Benchmark for double perovskite Cs2NaSmCl6

Lattice constant a: calculated: PBEsol 10.75 Å | experiment: 10.834 Å (cubic elpasolite, 300 K); 10.834 Å (X-ray powder diffraction)